PET-MAD-S 1.6 (machine-learned potential) predicts that ordered Sc0.5In0.5N [Pmmm] has an enthalpy of formation of -1.07 eV/atom. PBE+U predicts that CuV3O7 [R-3] has an enthalpy of formation of -2.09 eV/atom. r²SCAN predicts that lead nickel tungstate [Fm-3m] (uniaxial strain ∥ [001]: -1%) has a volume per atom of 12.5 Å^3/atom. GGA-PBE gives Cd2ZnTe3 [I-4m2] a B0 of 38 GPa. GGA-PBEsol predicts that carbon [Fd-3m] (remark: doubtful: it includes the strain energy of another functional's geometry) has an E − E(R-3m, form 1) of 18.15 meV per atom. PBE+D3(BJ) predicts that antimony telluride [R-3m] has a volume per atom of 31.4 Å^3/atom. Experiment gives it a volume of 31.24 Å³/atom (diffraction). GGA-PBEsol predicts that willemite-II silicon nitride [I-43d] (P = 15 GPa) (remark: doubtful) has a direction-averaged hole mass mh (harmonic mean) of 1.305 m_0. PET-OMat-S (machine-learned potential) predicts that ordered Mg0.5Cd0.5Te [R3m] has a volume per atom of 35.4 Å^3/atom. GGA-PBEsol gives lutetium niobate [P-4m2] (remark: without LO-TO splitting) a maximum zone-center phonon frequency (no LO-TO splitting) of 643 cm^-1. PBE+U gives rutile MgF2 [P42/mnm] an electron effective mass m* of 0.53 m_0. GGA-PBEsol predicts that PbMg2SeTe2 [Imm2] has a volume per atom of 34.8 Å^3/atom. GGA-PBE gives GaAl2N3 [Pmmn] (remark: doubtful: it includes the strain energy of another functional's geometry) an enthalpy of formation of -0.83 eV/atom.